When Sr2SiF8 (space group C2/m, #12) (ε_[001] = +1%, uniaxial) is calculated with r²SCAN (remark: without LO-TO splitting), the highest optical phonon frequency at Γ is 808 cm⁻¹.
We ran vdW-DF-cx on calcium pyroniobate (space group C2/m, #12) and found that its me* is 2.21 m_e.
Experimentally, unstrained As2Se3 (phase not stated) has a smallest direct gap of 2.2 eV (single crystal, optical absorption and photoconduction). We ran HSE06+D3(BJ) on arsenic triselenide (space group C2/m, #12) (ε_[010] = -1%, uniaxial) and found that its calculated minimum direct band gap is 1.069 eV.
When Li6BiSb (space group Pmmn) (2 + 2 superlattice) is calculated with MVS (remark: doubtful), the me* is 0.38 m_e.
When Sr2AgMg (space group Amm2, #38) is calculated with SevenNet-l3i5 (machine-learned potential), the average volume per atom is 35.0 Å³/atom.
When Ga3Al2PAs4 (space group R3m, #160) is calculated with PET-OMat-S+D3(BJ) (machine-learned potential) (remark: without LO-TO splitting), the highest optical phonon frequency at Γ is 381 cm⁻¹.
When Zr6RhSn (space group Pm-3, #200) is calculated with PBEsol, the average DOS within approximately ±0.2 eV of the Fermi level is 1.199 states/eV per atom.
As measured, Sr2RuH6 (Fm-3m) has a volume of 12.19 Å³/atom (diffraction). When Sr2RuH6 (space group Fm-3m) is calculated with optB88-vdW, the average volume per atom is 12.1 Å³/atom.
When Mn2OsSi (space group F-43m) is calculated with LDA (remark: not the ground state; doubtful), the average DOS within approximately ±0.2 eV of the Fermi level is 0.419 states/eV per atom, the average band velocity magnitude at EF is 2.326 10⁵ m/s, the DOS spin polarization near EF is 85.65 % and the max. atomic spin moment ms is 2.636 μB.
We ran r²SCAN on V2PtSi2 (space group Immm) (on the lattice of V2NiSi2) and found that its average DOS within approximately ±0.2 eV of the Fermi level is 0.478 states/eV per atom.
When Cs2NaTaTe4 (space group I-42m, #121) is calculated with TM, the formation energy is -0.76 eV atom⁻¹.
We ran HSEsol+SOC on Ta3Ru (space group Immm) and found that its calculated energy band gap is 0.00 eV.